Cs2SO4 (Pnma) by PBE+D3 => theoretical energy band gap 5.26 eV
Ag2MoI4O14 (C2/c) by PBE0 => theoretical minimum vertical gap between the valence and conduction bands 4.45 eV
double perovskite Ca2AlTaO6 by r2SCAN+D3 => static dielectric constant ε0 20.4 [measured: Ca(Al0.5Ta0.5)O3 (alloy, perovskite, P21/c): static permittivity = 20 (ceramic, microwave frequency)]
A15 Ti3Ir (Pm-3n) by DFT (PBEsol) => lattice parameter along the a axis 4.955 angstrom [measured: a = 5.008 Å (polycrystal, 295 K, powder XRD)]
Pb4FeSb6S14 (P21/c, No. 14) by vdW-DF-cx (remark: it relaxed far from the starting structure) => mean atomic volume 22.7 Å³ per atom [measured: volume = 24.27 Å³/atom (296 K, diffraction)]
orthorhombic aluminium tungstate by vdW-DF-cx => mean atomic volume 15.5 Å³ per atom
TlAsS2 (P21/c) by B3LYP (remark: it relaxed far from the starting structure) => E_f -0.34 eV per atom
C15 HfV2 (Fd-3m) by DFT (r2SCAN) => cohesive energy 5.21 eV per atom
rocksalt europium monosulfide (Fm-3m, No. 225) by RPBE (remark: the same as without the splitting, since it is a metal in RPBE) => highest zone-center phonon frequency with LO-TO splitting 175 cm-1 [measured: zone-centre LO phonon = 266 cm⁻¹ (300 K)]
α-indium monochloride (P213, No. 198), on the r2SCAN+rVV10 structure by HISS => theoretical energy band gap 2.77 eV
uranium mononitride (UN) (Fm-3m, No. 225) by LAK => site-resolved spin magnetic moment of U 1.77 μ_B [measured: ordered moment = 0.75 μB (for U)]
Zn4Si2O7(OH)2·H2O (Imm2, No. 44) by r2SCAN+D3 => mean atomic volume 11.4 Å³ per atom [measured: volume = 11.53 Å³/atom (diffraction)]
rocksalt potassium iodide by hybrid DFT (HSE06) (remark: without LO-TO splitting) => maximum zone-center phonon frequency (no LO-TO splitting) 91 cm-1 [measured: KI (Fm-3m): highest zone-centre phonon = 101 cm⁻¹ (film, far-infrared transmission)]
barium nickel tantalate (Ba3NiTa2O9) (P-3m1, No. 164) by r2SCAN+U => lattice parameter along the a axis 5.764 angstrom, cell length c 7.091 angstrom [measured: a = 5.755, c = 7.075 Å (diffraction)]
aluminum triiodide (AlI3) (P21/c, No. 14) by optB86b-vdW => mean atomic volume 40.6 Å³ per atom [measured: volume = 41.17 Å³/atom (diffraction)]
CrCl2 (Pnnm) by r2SCAN+U (remark: in its own antiferromagnetic order) => magnetic moment 0.00 μ_B/atom
Cs2Sb (Pnma, No. 62) by PBE+D3 => E_f -0.43 eV per atom
post-perovskite calcium iridate by HSEsol => theoretical minimum vertical gap between the valence and conduction bands 1.41 eV
half-Heusler ZrCoSb by vdW-DF2 => compression modulus 110 GPa [measured: bulk modulus = 135 GPa]
full-Heusler Ru2VGe by r2SCAN0 => theoretical energy band gap 0.63 eV
Na3As-type trisodium antimonide by hybrid DFT (HSE06) => theoretical minimum vertical gap between the valence and conduction bands 0.98 eV [measured: band gap = 1.1 eV (hexagonal, Na3As type, n-type)]
Cr3C2 (Pnma) by DFT (LDA) => lattice parameter along the a axis 5.379 angstrom, lattice constant b 2.742 angstrom, cell length c 11.267 angstrom [measured: a = 5.53 Å (oP20, on the paper's own axes)]
fluorite cadmium(II) fluoride by r2SCAN+D4 => vL 5.02 km/s, vT 2.34 km/s, Debye characteristic temperature 329 K [measured: longitudinal speed of sound = 4.829 km/s (fluorite, 295 K, Hill average of single-crystal constants, ultrasonic pulse), transverse speed of sound = 2.274 km/s (fluorite, 295 K, Hill average of single-crystal constants, ultrasonic pulse), Debye temperature = 328 K]
wurtzite ZnS (P63mc) by revTPSS => theoretical minimum vertical gap between the valence and conduction bands 2.28 eV [measured: band gap = 3.91 eV (2H, 2 K, gap at Gamma)]